Computed values

compound & space group & case & theory & remark & result & lab value \\
\hline
Lu2 O4 Zn1 & C2/m & Ag dopant on a Zn site, 1 out of 4 & PBE0-1/3 & doubtful & calculated widest gap near the Fermi level 3.108 eV & - \\
As4 Ga2 Sr3 & C2/c & neutral As vacancy (site 2 of 2), 36-atom simulation cell & DD-RSH-CAM & doubtful: the moment doesn't fit the electron count, so bands are partly filled on this k-mesh & calculated widest gap near the Fermi level 0.487 eV; calculated gap between filled and empty levels 0.000 eV; net spin moment of the cell 0.750 μB; largest spin moment on one atom 0.092 μB & - \\
CsRb3Cd2Sn2 & Pm & neutral Rb vacancy (site 1 of 3), 32-atom cell & HSE06 & doubtful: the k-mesh, or the interpolation on it, may be too coarse & calculated widest gap near the Fermi level 0.320 eV & - \\
B1 Cu1 S1 Se1 & I2$_{1}$2$_{1}$2$_{1}$ & Al dopant on a B site, 1 out of 10 & TM & - & calculated widest gap near the Fermi level 1.637 eV; calculated gap between filled and empty levels 1.637 eV & - \\
Ba1 Cl2 O6 & Fdd2 & - & B3PW91 & - & calculated widest gap near the Fermi level 7.606 eV; calculated gap between filled and empty levels 7.606 eV & - \\
F4 H5 In1 N1 O1 & P$\bar{1}$ & - & HSE06 & - & calculated widest gap near the Fermi level 7.109 eV; calculated gap between filled and empty levels 7.109 eV & - \\
Cd3 Hg1 S4 & P$\bar{4}$3m & - & HSE06 & - & calculated widest gap near the Fermi level 1.649 eV; calculated gap between filled and empty levels 1.649 eV & - \\
F6 Ga1 Na3 & R$\bar{3}$ & neutral F self-interstitial, 30-atom simulation cell & r2SCAN-L & - & calculated widest gap near the Fermi level 5.020 eV; calculated gap between filled and empty levels 1.332 eV & - \\
In3 S1 Se2 & C2/m & - & LDA & - & calculated widest gap near the Fermi level 0.977 eV; calculated gap between filled and empty levels 0.977 eV & - \\
F3 K3 O3 W1 & R3 & Rb dopant on a K site (site 2 of 3), 1 out of 12 & r2SCAN0 & - & calculated widest gap near the Fermi level 7.190 eV; calculated gap between filled and empty levels 7.190 eV & undoped F3 K3 O3 W1 (monoclinic, Cm): band gap 4.3 eV (298 K) \\
Ba3GeO5 & P-43m & Al substituting for Ge, 1 in 4 & HSE06 & doubtful: the run may have ended in a false, metastable or unconverged electronic or spin state & calculated widest gap near the Fermi level 3.993 eV & - \\
GeSi7 & P2/c & neutral Ge interstitial, 32-atom cell & HSE06 & - & calculated widest gap near the Fermi level 0.316 eV; calculated gap between filled and empty levels 0.316 eV & - \\
Al2 Mg1 Se4 & I$\bar{4}$ & - & HISS & - & calculated widest gap near the Fermi level 4.217 eV; calculated gap between filled and empty levels 4.217 eV & - \\
Cl4 Cs2 F2 Se1 & I4/mmm & - & r2SCAN50 & - & calculated widest gap near the Fermi level 6.082 eV; calculated gap between filled and empty levels 6.082 eV & - \\
Lu4 O9 Sr3 & R3 & - & DD-PBE0 & - & calculated widest gap near the Fermi level 5.850 eV; calculated gap between filled and empty levels 5.850 eV & - \\
In1 Mg2 N4 Sb1 & Pmn2$_{1}$ & Ag dopant on a Mg site, 1 out of 16 & HISS & doubtful & calculated widest gap near the Fermi level 1.545 eV & - \\
SiP2O7 & P21/c & neutral O vacancy (site 2 of 4), 40-atom cell & HISS & - & calculated widest gap near the Fermi level 6.512 eV; calculated gap between filled and empty levels 6.512 eV & - \\
As1 Ga1 In2 Sb2 & I$\bar{4}$m2 & Al dopant on an In site, 1 out of 10 & r2SCAN0 & - & calculated widest gap near the Fermi level 1.106 eV; calculated gap between filled and empty levels 1.106 eV & - \\
SnPtO4 & P2/m & neutral Sn-on-Pt antisite, 24-atom cell & r2SCAN & - & calculated widest gap near the Fermi level 1.078 eV; calculated gap between filled and empty levels 1.078 eV & - \\
Ag1 B1 C4 N4 & P$\bar{4}$3m & Ti dopant on an Ag site, 1 out of 4 & MGGAC & - & calculated widest gap near the Fermi level 2.238 eV & - \\
palmierite-type Ba$_{3}$V$_{2}$O$_{8}$ & - & - & LDA+U & - & calculated widest gap near the Fermi level 4.040 eV; calculated gap between filled and empty levels 4.040 eV & band gap 3.8 eV (powder, diffuse reflectance) \\
Bi1 K3 O9 Ta2 & P$\bar{3}$m1 & Hf dopant on a Ta site, 1 out of 4 & PBEsol & - & calculated widest gap near the Fermi level 1.475 eV; calculated gap between filled and empty levels 0.000 eV & - \\
FrCuF3 & I4/mcm & - & r2SCAN0 & - & calculated widest gap near the Fermi level 3.754 eV & - \\
K4Ta3BiO12 & Im-3m & neutral O vacancy (next to 1 Bi and 1 Ta), 40-atom cell & HISS & - & calculated widest gap near the Fermi level 2.256 eV; calculated gap between filled and empty levels 2.256 eV & - \\
Br1 Cl2 Cs1 Pb1 & Cmmm & Au dopant on a Pb site, 1 out of 6 & r2SCAN & - & calculated widest gap near the Fermi level 2.079 eV; calculated gap between filled and empty levels 0.000 eV & undoped Br1 Cl2 Cs1 Pb1 (alloy, Pnma): band gap 2.88 eV \\
Pd2 S3 & Pmmn & - & HSE06+D3(BJ) & - & calculated widest gap near the Fermi level 1.074 eV; calculated gap between filled and empty levels 1.074 eV & - \\
Ruddlesden-Popper Sr$_{2}$TiO$_{4}$ & - & - & r2SCAN+rVV10 & - & calculated widest gap near the Fermi level 2.395 eV; calculated gap between filled and empty levels 2.395 eV & band gap 3.5 eV (powder, UV-Vis against BaSO4) \\
N2 O1 Ta1 Y1 & Pmc2$_{1}$ & - & DD-RSH-CAM & - & calculated widest gap near the Fermi level 4.000 eV; calculated gap between filled and empty levels 4.000 eV & N2 O1 Ta1 Y1 (alloy, Pnma): band gap 2.1 eV (diffuse reflectance) \\
rhombohedral graphite (C) & R-3m & S substituting for C, 1 in 50 & r2SCAN+rVV10 & - & calculated widest gap near the Fermi level 0.365 eV; calculated gap between filled and empty levels 0.365 eV & undoped C (diamond): band gap 5.5 eV (indirect, CVD diamond, EELS) \\
orthorhombic perovskite KMnF$_{3}$ & Pnma & O dopant on a F site (3-fold site), 4.17% O-doped & HSE06 & not the ground state; doubtful: this method may have relaxed the cell to another structure than the given one & calculated widest gap near the Fermi level 2.317 eV; calculated gap between filled and empty levels 2.317 eV & - \\
Br6 Ge1 Tl1 Y1 & P312 & - & HISS & - & calculated widest gap near the Fermi level 4.462 eV; calculated gap between filled and empty levels 4.462 eV & - \\
Mo1 Nb2 O8 & P1 & Sn dopant on a Nb site (site 2 of 2), 1 out of 6 & optB88-vdW & - & calculated widest gap near the Fermi level 1.841 eV; calculated gap between filled and empty levels 0.000 eV & - \\